| Crystal | Space group | Case | Functional | Remark | Result | measured |
|---|---|---|---|---|---|---|
| TbMn4Si2 | No. 136 | double counting: fixed, bands: r2scan, kelvin: 600, wavelength: 5000 | r²SCAN+DMFT at 600 K with a fixed double counting | 4f levels left out | paramagnet's gap in DMFT's optics 0.0 eV; reflectance at 5000 nm by DMFT 79 %; absorption coefficient at 5000 nm by DMFT 21.4 per μm; weight of the conductivity under 0.5 eV by DMFT, as a share of the bands' 84 %; solar absorptance of a flat surface by DMFT 42.6 %; daylight transmittance of a metal's 10 nm film by DMFT 26 % | - |
| PrNdCo4 | Pmmm | double counting: fixed, bands: r2scan, kelvin: 600, wavelength: 5000 | r²SCAN+DMFT at 600 K with a fixed double counting | 4f levels left out | paramagnet's gap in DMFT's optics 0.0 eV; reflectance at 5000 nm by DMFT 77 %; absorption coefficient at 5000 nm by DMFT 19.0 per μm; weight of the conductivity under 0.5 eV by DMFT, as a share of the bands' 85 %; solar absorptance of a flat surface by DMFT 37.7 %; daylight transmittance of a metal's 10 nm film by DMFT 17 % | - |
| monoclinic IrMgO<sub>4</sub> | P2/c, no. 13 | double counting: following, bands: r2scan, kelvin: 600, wavelength: 633 | r²SCAN+DMFT at 600 K with a U on the anions | as a metal, which may be false | paramagnet's gap in DMFT's optics 0.0 eV; reflectance at 633 nm by DMFT 9 %; absorption coefficient at 633 nm by DMFT 6.3 per μm; weight of the conductivity under 0.5 eV by DMFT, as a share of the bands' 91 %; solar absorptance of a metal's flat surface by DMFT 68 %; daylight transmittance of a metal's 10 nm film by DMFT 75.5 % | - |
| rhombohedral Mn<sub>2</sub>Ba<sub>3</sub>O<sub>8</sub> | R-3m, no. 166 | u: 11.0, double counting: following, bands: pbesol, kelvin: 600, wavelength: 633 | PBEsol+DMFT at 600 K with U = 11 eV and no U on the anions | - | paramagnet's gap in DMFT's optics 0.9 eV; reflectance at 633 nm by DMFT 14 %; absorption coefficient at 633 nm by DMFT 3.3 per μm; photon energy at which an insulator's absorption reaches 5 per μm by DMFT 1.3 eV; solar absorptance of an insulator's 200 nm film by DMFT 37 % | - |
| orthorhombic FeMnMg | Amm2, no. 38 | double counting: fixed, bands: r2scan, kelvin: 600, wavelength: 5000 | r²SCAN+DMFT at 600 K with a fixed double counting | - | paramagnet's gap in DMFT's optics 0.0 eV; reflectance at 5000 nm by DMFT 83 %; absorption coefficient at 5000 nm by DMFT 27.0 per μm; weight of the conductivity under 0.5 eV by DMFT, as a share of the bands' 65 %; solar absorptance of a flat surface by DMFT 36.2 %; daylight transmittance of a metal's 10 nm film by DMFT 23 % | - |
| orthorhombic Ti<sub>4</sub>CN<sub>3</sub> | Cmmm, no. 65 | double counting: following, bands: r2scan, kelvin: 600, wavelength: 5000 | r²SCAN+DMFT at 600 K with no U on the anions | - | paramagnet's gap in DMFT's optics 0.0 eV; reflectance at 5000 nm by DMFT 96 %; absorption coefficient at 5000 nm by DMFT 59.4 per μm; weight of the conductivity under 0.5 eV by DMFT, as a share of the bands' 93 %; solar absorptance of a flat surface by DMFT 38.3 %; daylight transmittance of a metal's 10 nm film by DMFT 65 % | - |
| MAB phase AlMn<sub>2</sub>B<sub>2</sub> | Cmmm, no. 65 | double counting: fixed, bands: r2scan, kelvin: 600, wavelength: 5000 | r²SCAN+DMFT at 600 K with a fixed double counting | - | paramagnet's gap in DMFT's optics 0.0 eV; reflectance at 5000 nm by DMFT 77 %; absorption coefficient at 5000 nm by DMFT 18.1 per μm; weight of the conductivity under 0.5 eV by DMFT, as a share of the bands' 88 %; solar absorptance of a flat surface by DMFT 50.8 %; daylight transmittance of a metal's 10 nm film by DMFT 33 % | AlMn2B2 (Cmmm): band gap 0 eV (metallic, no gap) |
| CoAl3O6 | R3 | j: 0.6, double counting: following, bands: pbesol, kelvin: 600, wavelength: 633 | PBEsol+DMFT at 600 K with J = 0.6 eV and no U on the anions | - | paramagnet's gap in DMFT's optics 2.0 eV; reflectance at 633 nm by DMFT 17 %; absorption coefficient at 633 nm by DMFT 0.0 per μm; photon energy at which an insulator's absorption reaches 5 per μm by DMFT 2.2 eV; solar absorptance of an insulator's 200 nm film by DMFT 22.2 % | - |
| Mn2Rh | I4/mmm | double counting: fixed, bands: r2scan, kelvin: 600, wavelength: 5000 | r²SCAN+DMFT at 600 K with a fixed double counting | - | paramagnet's gap in DMFT's optics 0.0 eV; reflectance at 5000 nm by DMFT 83 %; absorption coefficient at 5000 nm by DMFT 26.4 per μm; weight of the conductivity under 0.5 eV by DMFT, as a share of the bands' 37 %; solar absorptance of a flat surface by DMFT 34 %; daylight transmittance of a metal's 10 nm film by DMFT 17 % | - |
| trigonal Mn<sub>3</sub>Ta | P3m1, no. 156 | j: 1.2, double counting: fixed, bands: r2scan, kelvin: 600, wavelength: 5000 | r²SCAN+DMFT at 600 K with J = 1.2 eV and a fixed double counting | - | paramagnet's gap in DMFT's optics 0.0 eV; reflectance at 5000 nm by DMFT 82 %; absorption coefficient at 5000 nm by DMFT 24.9 per μm; weight of the conductivity under 0.5 eV by DMFT, as a share of the bands' 71 %; solar absorptance of a metal's flat surface by DMFT 38.2 %; daylight transmittance of a metal's 10 nm film by DMFT 19 % | - |
| inverse Heusler AlNiFe<sub>2</sub> | - | double counting: fixed, bands: r2scan, kelvin: 600, wavelength: 5000 | r²SCAN+DMFT at 600 K with a fixed double counting | - | paramagnet's gap in DMFT's optics 0.0 eV; reflectance at 5000 nm by DMFT 80 %; absorption coefficient at 5000 nm by DMFT 22.5 per μm; weight of the conductivity under 0.5 eV by DMFT, as a share of the bands' 74 %; solar absorptance of a flat surface by DMFT 38.4 %; daylight transmittance of a metal's 10 nm film by DMFT 23 % | - |
| CaNbN2 | No. 166 | double counting: following, bands: r2scan, kelvin: 600, wavelength: 633 | r²SCAN+DMFT at 600 K with a U on the anions | - | paramagnet's gap in DMFT's optics 0.0 eV; reflectance at 633 nm by DMFT 23 %; absorption coefficient at 633 nm by DMFT 13.8 per μm; weight of the conductivity under 0.5 eV by DMFT, as a share of the bands' 92 %; solar absorptance of a metal's flat surface by DMFT 57 %; daylight transmittance of a metal's 10 nm film by DMFT 79.5 % | - |